DFT results

1. Al2SbAs (space group P-4m2), 1 + 1 superlattice: PET-OMAD-S+D3(BJ) (machine-learned potential) formation energy -0.17 eV per atom
2. Fe2PtB3 (space group Cmcm): DFT (LDA) (remark: not the ground state) highest spin moment of any atom 0.575 Bohr magnetons
3. tantalum disulfide, 2D form, two layers, turned 180°, S over a hollow: PBE+D3(BJ) unit cell dimension a 3.306 Å, avg. NN distance rNN 2.470 Å, thickness between the outermost atoms 9.034 Å, centre-to-centre interlayer spacing 5.889 Å
4. BiSbSe3, sheet, two layers, parallel, Se over Sb: r2SCAN+rVV10 (remark: doubtful) valence band maximum below the vacuum level 5.51 eV
5. MoTe2, sheet, two layers, turned 180°, Te over Mo: rev-vdW-DF2 valence band maximum below the vacuum level 5.03 eV
6. molybdenum tetraboride (space group Immm, No. 71): DFT (PBE) DOS near EF (about ±0.4 eV) 0.103 states/eV per atom
7. boron nitride, 2D form, two layers, turned 180°, N over B: r2SCAN+rVV10 interlayer binding energy of the bilayer 0.317 J m-2
8. molybdenum: DFT (r2SCAN) DOS near EF (about ±0.4 eV) 0.596 states/eV per atom, free-carrier plasma energy averaged over all directions 8.642 eV, (ρλ)_avg over directions 6.243 10⁻¹⁶ Ω m²; vs measured: plasma energy = 7.46 eV (Drude fit by eye to infrared optical constants); Mo (Im-3m): product of resistivity and mean free path = 6.2 10⁻¹⁶ Ω m² (film, 295 K, by Fuchs' model, Fuchs-Sondheimer fit of resistivity against thickness)
9. Ga4PAsSb2 (space group Cm, No. 8): DFT (LDA) (remark: doubtful: it includes the strain energy of another functional's geometry) formation energy -0.18 eV per atom
10. lead iodide, 2D form, two layers, parallel, I over Pb: r2SCAN+D3(BJ) valence band maximum below the vacuum level 6.58 eV
11. LuTlPI, sheet, two layers, parallel, Tl over I: rev-vdW-DF2 interlayer binding energy of the bilayer 0.148 J m-2
12. ZrTiGe2 (space group Amm2): MS2 DOS near EF (about ±0.4 eV) 0.486 states/eV per atom
13. bismuth antimonide (space group P2/m, No. 10), 1 + 1 superlattice: DFT (PBE) average bond length from Bi to its 3 closest atoms 3.063 Å, average bond length from Sb to its 3 closest atoms 2.996 Å
14. Ru4Zn2SnGe (space group P4/mmm, No. 123), 1 + 1 superlattice: DFT (r2SCAN) DOS near EF (about ±0.4 eV) 0.875 states/eV per atom
15. rutile niobium dioxide: DFT (PBEsol) formation energy -2.65 eV per atom; vs measured: formation enthalpy = -797 kJ/mol (rutile type)
16. SnPbSeTe (space group P4/mmm, No. 123): PET-OMat-S (machine-learned potential) mean atomic volume 31.8 A^3/atom
17. 2H-copper aluminum oxide (space group P63/mmc, No. 194): DFT (PBEsol) calculated density 5.127 g/cc, avg. NN distance rNN 1.868 Å, unit cell dimension a 2.850 Å, c lattice constant 11.29 Å, average bond length from Al to its 6 closest atoms 1.908 Å; vs measured: a = 2.863, c = 11.314 Å (delafossite, 2H); CuAlO2 (delafossite, R-3m): density = 5.06 g/cm³
18. HfCo2Ge (space group P4/mmm, No. 123): DFT (LDA) formation energy -0.38 eV per atom
19. YTaSiGe (space group Pc, No. 7), 2 + 2 superlattice: DFT (r2SCAN) formation energy -0.48 eV per atom
20. TaSiC2 (space group P63mc, No. 186): DFT (PBE) DOS near EF (about ±0.4 eV) 0.335 states/eV per atom
21. ZrWSSe3 (space group P3m1, No. 156), 4 + 4 superlattice: rVV10 calculated density 6.588 g/cc, avg. NN distance rNN 2.610 Å, unit cell dimension a 3.501 Å, c lattice constant 51.67 Å, average bond length from Zr to its 6 closest atoms 2.660 Å, average bond length from W to its 6 closest atoms 2.583 Å
22. V2TaNbO8 (space group P-4m2, No. 115), 1 + 1 superlattice: DFT (PBEsol) magnetic moment per atom 0.32 μB per atom
23. SnSeTe, sheet: PBE+D3(BJ) (remark: doubtful) electron work function 5.29 eV
24. Ta2CN (space group P-6m2, No. 187), 1 + 1 superlattice: DFT (LDA) DOS near EF (about ±0.4 eV) 0.502 states/eV per atom
25. NbMoSSeTe2 (space group P3m1, No. 156), 2 + 2 superlattice: rev-vdW-DF2 calculated density 6.745 g/cc, avg. NN distance rNN 2.600 Å, unit cell dimension a 3.455 Å, c lattice constant 26.44 Å, average bond length from Mo to its 6 closest atoms 2.622 Å, average bond length from Nb to its 6 closest atoms 2.663 Å
26. Fe2MnCoB4 (space group Pm, No. 6), 1 + 1 superlattice: PET-OMat-S (machine-learned potential) mean atomic volume 8.0 A^3/atom
27. AlGaSb2 (space group P-4m2, No. 115): DFT (PBE) (remark: doubtful) CBM effective mass 0.03 m_0
28. CdBr2, sheet: DFT (LDA) conduction band minimum below the vacuum level 3.98 eV
29. LaAg2 (space group P6/mmm, No. 191): DFT (PBEsol) bulk modulus B0 60 GPa
30. EuCd2SbAs (space group P-3m1, No. 164), 2 + 2 superlattice: RPBE (remark: doubtful) DOS near EF (about ±0.4 eV) 0.067 states/eV per atom, electron spin polarization in an energy window around EF 36.44 %
31. Li2AgSb (space group F-43m, No. 216): PET-OMAD-S (machine-learned potential) formation energy -0.47 eV per atom
32. WSeTe, 2D form, two layers, turned 180°, Se over a hollow: DFT (r2SCAN) calculated minimum direct band gap 0.883 eV